Calculated properties

- HfZr3S2Se6 (#6): SevenNet-0+D3(BJ) (machine-learned potential) lowest ω_opt(Γ) (< 0 if imaginary) 24.18 cm-1
- tin silicide (SnSi5) (#156): PET-OMat-S (machine-learned potential) arithmetic mean of the Voigt and Reuss shear moduli 47.39 GPa, modulus of elasticity (Hill average) 117.0 GPa, c11 142.0 GPa, c12 40.44 GPa, c13 35.02 GPa, c33 156.6 GPa
- ZnCdO2 (P4/mmm), +3.6% biaxial strain in the (100) plane, other dimensions held: r²SCAN (remark: without LO-TO splitting) ω_max(Γ) 413 cm-1
- FeSi-type ruthenium monosilicide: r²SCAN calculated minimum vertical band gap 0.415 eV [experiment: band gap = 0.31 eV (activated resistivity)]
- Cd2SSe (#156): PBEsol lowest ω_opt(Γ) (< 0 if imaginary) 37.04 cm-1
- LaScBiAlO6 (#146): optB88-vdW calculated energy band gap 2.5 eV
- FePtAs (P-62m), -1.2% biaxial strain in the (0001) plane: PBE ε⊥ (normal to the (0001) plane) 1.811 %
- Co (Fm-3m): PBE bulk modulus 213 GPa [experiment: bulk modulus = 187 GPa (fcc)]
- Ga3Sb2As (I-4m2): revPBE formation energy from the elements -0.2 eV per atom
- magnesium zinc fluoride (MgZnF4) (#113): PBE lattice constant a 4.743 angstrom, length of lattice vector c 6.272 angstrom, mass density 3.899 g/cc, mean nearest-neighbour (NN) spacing 2.023 angstrom, smallest first-neighbour distance of fluorine 2.017 angstrom, longest F bond length in the first coordination shell 2.080 angstrom
- Pb3Ta3C4Ge2 (#156): rev-vdW-DF2 volume 20 Å³/atom
- tungsten iron boride (WFeB) (#69): PBEsol magnetic moment 0.0 μB per atom
- iron niobium sulfide (FeNbS4) (#187), spin-polarized, FM: LDA (VWN) magnetic moment 0.2 μB per atom
- xifengite (Fe5Si3), +2% equibiaxial strain in (0001): CHGNet 0.3.0 (machine-learned potential) volume 11 Å³/atom [experiment: unstrained Fe5Si3 (P63/mcm): volume = 11.58 Å³/atom (diffraction)]
- Mn-Co-Pt-Ni compound MnCoPtNi (#47): PET-OMat-S (machine-learned potential) volume 13 Å³/atom
- LiBTe2 (R3m): r²SCAN volume 24 Å³/atom
- W2SeTe3 (#164), under 1 GPa pressure: LDA calculated energy band gap 0.4 eV
- tetragonal PTO (#99), under 16 GPa pressure: PBEsol reciprocal of the direction-averaged inverse hole effective mass 0.404 m0
- Pd-Cu-Sn compound PdCuSn2 (#156): PBEsol volume 19 Å³/atom
- V-Mo-Ni compound V3MoNi8 (#12), [001]–[010] shear strain: +2.4%: PBEsol mean nearest-neighbour (NN) spacing 2.474 angstrom, smallest first-neighbour distance of nickel 2.466 angstrom, longest Ni bond length in the first coordination shell 2.576 angstrom
- CdBr2, sheet: HSE06@PBE valence band maximum below the vacuum level 8.0 eV
- L12-ordered CuAu3: PBEsol arithmetic mean of the Voigt and Reuss shear moduli 35.98 GPa, modulus of elasticity (Hill average) 101.0 GPa, c11 203.2 GPa, c12 158.6 GPa, c44 49.53 GPa, ν_VRH 0.403
- tantalum niobium nitride (TaNbN2) (#40): SevenNet-l3i5 (machine-learned potential) arithmetic mean of the Voigt and Reuss shear moduli 188.8 GPa, modulus of elasticity (Hill average) 476.9 GPa, highest Γ-point phonon frequency of the simulation cell 660.0 cm-1, total energy with respect to the P-6m2 configuration with 25% unlike-atom pairs -4.983 meV per atom, ν_VRH 0.263, isotropic aggregate VP 7.187 km/s
- SiGe2N4 (#11), [001]–[010] shear strain: +6.75%: PET-MAD-S 1.6 (machine-learned potential) total energy per atom referenced to zero strain 13.71 meV per atom, stress in shear 5.579 GPa
- copper niobium oxide (CuNbO3) (#167): PBE (remark: doubtful: it includes the strain energy of another functional's geometry) formation energy from the elements -1.9 eV per atom
- Ge3Si (#156), ε_[0001] = -0.5%, uniaxial: PBEsol lattice constant a 3.950 angstrom, length of lattice vector c 6.476 angstrom, mass density 4.668 g/cc, mean nearest-neighbour (NN) spacing 2.411 angstrom, smallest first-neighbour distance of silicon 2.403 angstrom, longest Si bond length in the first coordination shell 2.409 angstrom
- hafnium zirconium nitride (HfZrN2) (#129): SCAN DOS near EF (about ±0.4 eV) 0.295 states/eV per atom
- indium disilicate (#12), -3% equibiaxial strain in (100): LDA electron effective mass 0.38 m0
- Bi4SSe5, two-dimensional (2D) nanosheet: HSE06@PBE valence band maximum below the vacuum level 6.2 eV
- GaAl2N3 (P3m1), +1.5% biaxial strain in the (10-10) plane: GLLB-SC electron effective mass 0.26 m0
- sinoite (disilicon dinitride oxide): PET-MAD-S 1.6+D3(BJ) (machine-learned potential) volume 12 Å³/atom [experiment: volume = 11.70 Å³/atom (diffraction)]
- cobalt monosilicide (#225): PBE DOS near EF (about ±0.2 eV) 0.715 states/eV per atom